Computed values

Ir$_{7}$Ni$_{5}$ (space group Pmm2) | HSE06 hybrid DFT | near-Fermi-level density of states (DOS, window half-width ≈ 0.4 eV) 0.868 states/eV per atom
VZrS$_{2}$Se$_{2}$ (space group C2/m) | r2SCAN+D3(BJ) | near-Fermi-level density of states (DOS, window half-width ≈ 0.2 eV) 0.350 states/eV per atom | spin polarization around the Fermi energy 73.26 % | maximum spin magnetic moment on a single atom 1.336 Bohr magnetons
Co$_{7}$Cu (space group Fm$\bar{3}$m), keeping the Pd$_{7}$Cu lattice | r2SCAN meta-GGA | near-Fermi-level density of states (DOS, window half-width ≈ 0.2 eV) 0.914 states/eV per atom | spin polarization around the Fermi energy -66.08 % | maximum spin magnetic moment on a single atom 2.160 Bohr magnetons
CaPdO$_{3}$ (space group P6$_{3}$/mmc), at 4 GPa | DFT (PBEsol) | theoretical direct band gap 1.558 eV
ordered SrSn$_{0.75}$Si$_{0.25}$ (space group Pmm2), uniaxial strain ∥ [001]: -3% | DFT-LDA | near-Fermi-level density of states (DOS, window half-width ≈ 0.2 eV) 0.405 states/eV per atom | energy difference ΔE with respect to the unstrained lattice 6.027 meV/atom | applied uniaxial stress (σ > 0 for tension) -2.213 GPa
L10 TiIr, uniaxial strain ∥ [001]: -1.6% | TPSS | near-Fermi-level density of states (DOS, window half-width ≈ 0.2 eV) 0.991 states/eV per atom | average Fermi velocity 4.170 10⁵ m/s | applied uniaxial stress (σ > 0 for tension) -3.267 GPa
Ta$_{2}$Zn$_{3}$Al$_{3}$ (space group Pmmm), keeping the Hf$_{2}$Zn$_{3}$Al$_{3}$ lattice | r2SCAN meta-GGA | mean NN distance 2.827 Å | Ta-site bond length averaged over the 12 nearest neighbours 2.841 Å
ZnS (space group P63mc) | HSE06 hybrid DFT | theoretical direct band gap 3.315 eV [expt.: ZnS (zincblende, F-43m): band gap 3.7 eV (300 K)]
NpPt (space group Cmcm), +3% equibiaxial strain in (001), other strain components zero | optB88-vdW | near-Fermi-level density of states (DOS, window half-width ≈ 0.2 eV) 3.521 states/eV per atom | average Fermi velocity 1.115 10⁵ m/s | spin polarization around the Fermi energy 82.64 % | maximum spin magnetic moment on a single atom 3.730 Bohr magnetons
Cd2Hg2Se3S (space group Pm) | SevenNet-0 (machine-learned potential) | bulk modulus B 45 GPa
InSbTe2 (space group Fd-3m) | r2SCAN meta-GGA | formation energy per atom -0.20 eV/atom
C$_{6}$H$_{12}$ (space group P2$_{1}$/c) | HSE06+D3 | mean atomic volume 7.6 A^3/atom [expt.: volume 8.02 Å³/atom (110 K, diffraction)]